Simulation summary

Compound & Space group & System & Method & Mean atomic volume [Å³ per atom] & expt. \\
\hline
PNO$_{2}$F$_{6}$ & Cmmm & at p = 2 GPa & SevenNet-0+D3(BJ) (machine-learned potential) & 11.4 & - \\
tin tungsten selenide SnW$_{2}$Se$_{6}$ & C2/m & - & rVV10 & 23.9 & - \\
tetragonal yttrium oxide fluoride & - & - & PET-OMat-S (machine-learned potential) & 13.6 & YOF (R-3m): volume = 13.10 Å³/atom (diffraction) \\
ordered Ge$_{0.125}$Si$_{0.875}$ & I-42m & (001) biaxial strain, ε = +2% & GGA-PBEsol & 20.8 & - \\
molybdenum rhenium silicide MoReSi & P-62m & - & GGA-PBEsol & 13.9 & - \\
Mg2SnO4 & Cmc21 & at 5 GPa & GGA-PBEsol & 10.3 & - \\
TiPt$_{2}$Se$_{3}$Te$_{3}$ & P3m1 & - & r2SCAN+D3(BJ) & 23.6 & - \\
Rh$_{3}$Ni$_{2}$ intermetallic & C2/m & - & GGA-PBEsol & 12.3 & - \\
Cu$_{2}$GeS$_{2}$Se & Imm2 & - & r2SCAN meta-GGA & 19.3 & - \\
W$_{2}$IrRh intermetallic & P4/mmm & - & revTPSS & 14.5 & - \\
Zn2SnSiO6 & R3 & +2.4% biaxial strain in the (11-20) plane & r2SCAN meta-GGA & 10.1 & - \\
RuIr$_{2}$Cu intermetallic & P4/mmm & - & HSE06 hybrid DFT & 13.3 & - \\
MnNi4Ga3 & R-3m & - & r2SCAN+rVV10 & 11.9 & - \\
Pt2Si & I4/mmm & +1% uniaxial strain along [001] & GGA-PBEsol & 15.4 & unstrained Pt2Si (I4/mmm): volume = 15.49 Å³/atom (diffraction) \\
ZrFeRhGa intermetallic & F-43m & - & HSEsol & 14.2 & - \\
Li3NbSe3Te & R3m & - & GGA-PBEsol & 30.8 & - \\